Crystal & Space group & Method & Remark & Result & expt. \\
\hline
hexagonal Co(0001) on a cubic ZnS(111)B substrate, fit 2 & - & r2SCAN+rVV10 with HSE06 band edges & this method failed a lab check: a barrier's change between two metals on one substrate & Schottky barrier height for electrons 1.46 eV; Schottky barrier height for holes 1.94 eV & - \\
I4/mmm Ba2SnO4(001) on Imm2 SrSi6N8(100) & - & r2SCAN+rVV10 & - & work of interfacial separation 1.03 J/m²; shortest film–substrate distance 1.61 Å; interface dipole potential step ΔV -2.73 eV & - \\
Pm-3m KZnF3(100) on Pbam PbZrO3(100), fit 3 & - & r2SCAN+rVV10 with HSE06 band edges & - & VBO (film relative to the substrate) -2.63 eV; CBO (film relative to the substrate) 0.212 eV & - \\
AlW$_2$Ti$_2$ZrC$_4$ & P6$_3$/mmc, No. 194 & r2SCAN & - & E$_{hull}$ (compound itself excluded from the hull) 67 meV/atom & - \\
CaF$_2$(111) on a ZnO(0001)B substrate, fit 2 & - & r2SCAN+rVV10 with HSE06 band edges & - & VBO (film relative to the substrate) -3.01 eV; CBO (film relative to the substrate) 3.96 eV & - \\
junction between InGaAs (75% In) and In$_{0.25}$Al$_{0.75}$As$_{0.625}$Sb$_{0.375}$, strained to InP (001) & - & HSE06+SOC & - & CBO (second layer relative to the first layer) 1.10 eV; VBO (first layer relative to the second layer) -0.0490 eV; theoretical band gap E$_g$ of the first layer 0.448 eV; theoretical band gap E$_g$ of the second layer 1.50 eV & - \\
hexagonal MoTe$_2$(0001) on a RbN$_3$(100) substrate & - & r2SCAN+rVV10 with HSE06 band edges & - & VBO (film relative to the substrate) 0.990 eV; CBO (film relative to the substrate) -3.36 eV & - \\
gallium monophosphide & - & r2SCAN & - & magnetic moment per atom 0.00 μB per atom & - \\
Pm-3m HoRh(110) on Fm-3m KCl(100) & - & r2SCAN+rVV10 with HSE06 band edges & this method failed a lab check: a barrier's change between two metals on one substrate; 4f levels left out & Schottky barrier height for electrons 1.03 eV; Schottky barrier height for holes 5.57 eV & - \\
Cmcm Pd3Te2(010) on P42/nmc ZrO2(100), fit 2 & - & r2SCAN+rVV10 & this method failed a lab check: work of separation & work of interfacial separation 0.880 J/m² & - \\
Ta$_2$Se$_3$(10$\bar{1}$) on SrO(100) & - & r2SCAN+rVV10 & this method failed a lab check: work of separation & work of interfacial separation 0.408 J/m² & - \\
In(110) on cubic ZnS(100) & - & r2SCAN+rVV10 & - & shortest film–substrate distance 2.60 Å; interface dipole potential step ΔV -0.101 eV & - \\
NaCl(100) on a MgH$_2$(100) substrate & - & r2SCAN+rVV10 with HSE06 band edges & - & VBO (film relative to the substrate) -1.25 eV; CBO (film relative to the substrate) 0.557 eV & - \\
LiBr(100) on an YOF(0001) substrate & - & r2SCAN+rVV10 with HSE06 band edges & - & VBO (film relative to the substrate) 1.16 eV; CBO (film relative to the substrate) 0.631 eV & - \\
CoAl(110) on Mo2C(101) (ζ-Fe2N structure) & - & r2SCAN+rVV10 & - & work of separation (WoS) 3.67 J/m²; W$_{ad}$ (capped at 2γ_metal) 3.67 J/m²; angle of contact 68.2 °; interfacial spacing d 1.81 Å & - \\
TeO$_2$(101) on SrNiF$_6$(11$\bar{2}$0) & - & r2SCAN+rVV10 & - & work of interfacial separation 0.329 J/m²; shortest film–substrate distance 2.39 Å; interface dipole potential step ΔV -1.12 eV & - \\
Rh(001) on top of YF$_3$(001) & - & r2SCAN+rVV10 & - & interfacial spacing d 2.09 Å & - \\
Hf on BAs(001) & - & r2SCAN with HSE06 band edges & this method failed a lab check: a barrier's change between two contacts on one III–V crystal; this method failed a lab check: a barrier's change between two nitrides or other such compounds on Si or Ge & Schottky barrier height for electrons 1.28 eV; Schottky barrier height for holes 0.481 eV & - \\
Ta$_2$C(10$\bar{1}$0) on BAs(100), fit 2 & - & r2SCAN+rVV10 & this method failed a lab check: work of separation & work of interfacial separation 3.32 J/m² & - \\
trigonal GeO$_2$(10$\bar{1}$0) on Ta$_2$O$_5$(100) & - & r2SCAN+rVV10 & - & work of interfacial separation 2.66 J/m²; shortest film–substrate distance 1.76 Å; interface dipole potential step ΔV -1.31 eV & - \\
Pm-3m ZrRu(110) on Pmc21 AlGaN2(010) [wurtzite (10-10)], fit 3 & - & r2SCAN+rVV10 with HSE06 band edges & this method failed a lab check: a barrier's change between two metals on one substrate & Schottky barrier height for electrons 1.84 eV; Schottky barrier height for holes 2.55 eV & - \\
MgSe(100) on a LiF(100) substrate & - & r2SCAN+rVV10 with HSE06 band edges & - & VBO (film relative to the substrate) 5.84 eV; CBO (film relative to the substrate) -3.47 eV & - \\
Pnnm CuSe2(010) on R-3c Ga2O3(10-11) & - & r2SCAN+rVV10 & - & shortest film–substrate distance 2.21 Å; interface dipole potential step ΔV -0.724 eV & - \\
ZrS$_3$/TeO$_2$ vdW heterojunction & - & HSE06 with r2SCAN's spin-orbit shift & - & theoretical band gap E$_g$ of the bottom layer 3.67 eV; theoretical band gap E$_g$ of the top layer 2.01 eV & - \\
Fm-3m RbF(100) on R-3m CsICl2(12-32) & - & r2SCAN+rVV10 & - & work of interfacial separation 0.158 J/m²; shortest film–substrate distance 2.87 Å; interface dipole potential step ΔV -0.0759 eV & - \\
Ga$_2$Y & P6/mmm, No. 191 & r2SCAN & - & volume per atom 20.8 Å3/atom & volume = 21.05 Å³/atom (diffraction) \\
P63/mmc Zn(0001) on F-43m GaP(111)B & - & r2SCAN+rVV10 & - & shortest film–substrate distance 2.24 Å; interface dipole potential step ΔV -0.516 eV & - \\
W$_9$Nb & P2/m, No. 10 & r2SCAN & - & shear modulus G 147 GPa; E 379 GPa & - \\
Ir(001) on top of Li$_2$O(111) & - & r2SCAN+rVV10 with HSE06 band edges & - & Schottky barrier height for electrons 4.05 eV & - \\
Ta2Ni3Zn & P63/mmc & r2SCAN & the magnetic order is undecided & magnetic moment per atom 0.29 μB per atom & - \\
LiPb(11$\bar{2}$0) on CaO(100) & - & r2SCAN+rVV10 & - & shortest film–substrate distance 1.92 Å; interface dipole potential step ΔV 2.38 eV & - \\
Pbam Ca2SnO4(101) on F-43m SiGe(110) & - & r2SCAN+rVV10 with HSE06 band edges & - & VBO (film relative to the substrate) -3.19 eV; CBO (film relative to the substrate) 0.280 eV & - \\